DFT results

PBE predicts that InSc3N4 (space group Pmm2) (+3% biaxial strain in the (001) plane) has a harmonic average of the effective mass of holes over crystal directions of 0.380 m_0, a ΔE vs. the undeformed cell of 14.42 meV atom⁻¹ and an average of the two in-plane principal stresses (tension taken as positive) of 5.331 GPa.
PBEsol predicts that YAl3O6 (space group R3, #146) (remark: doubtful) has a harmonic average of the effective mass of holes over crystal directions of 1.033 m_0.
r2SCAN predicts that PZT 50/50 (space group P4/mmm, #123) (9 GPa) has a harmonic average of the effective mass of holes over crystal directions of 0.444 m_0.
LDA gives Al4PAsSb2 (space group P1, #1) a harmonic average of the effective mass of holes over crystal directions of 0.208 m_0.
WC predicts that Mg2CdZn3Se6 (space group P3m1) (-0.5% biaxial strain in the (11-20) plane) has a harmonic average of the effective mass of holes over crystal directions of 0.408 m_0, a ΔE vs. the undeformed cell of 0.313 meV atom⁻¹ and an average of the two in-plane principal stresses (tension taken as positive) of -0.400 GPa.
revPBE predicts that Hf4S7Se (space group P3m1) has a harmonic average of the effective mass of holes over crystal directions of 0.667 m_0.
PBEsol gives Cs2CuInCl6 (space group P-3m1, #164) (remark: doubtful) a harmonic average of the effective mass of holes over crystal directions of 6.223 m_0.
rVV10 gives 2H-tungsten diselenide (biaxial ε_∥ = -2%, (0001) plane) (remark: doubtful) a harmonic average of the effective mass of holes over crystal directions of 1.015 m_0. Experimentally, WSe2 (2H (Bernal-stacked) bilayer, P63/mmc) has a hole mass of 0.38 m_e (few layers, 2 layers, scanning SET compressibility).
SCAN predicts that defect chalcopyrite zinc thiogallate (space group I-4, #82) has a harmonic average of the effective mass of holes over crystal directions of 0.468 m_0.
LDA gives NaNbSeS (space group P-6m2, #187) ([0001] axis strained uniaxially by -0.75%) a harmonic average of the effective mass of holes over crystal directions of 0.644 m_0, a ΔE vs. the undeformed cell of 0.482 meV atom⁻¹ and an applied uniaxial stress (σ > 0 for tension) of -0.909 GPa.
LDA gives MgB2H8 (space group P4_2nm, #102) (biaxial ε_∥ = -1%, (100) plane) a harmonic average of the effective mass of holes over crystal directions of 1.935 m_0.
PBE gives AgReS4 (space group Fd-3m) a harmonic average of the effective mass of holes over crystal directions of 1.952 m_0.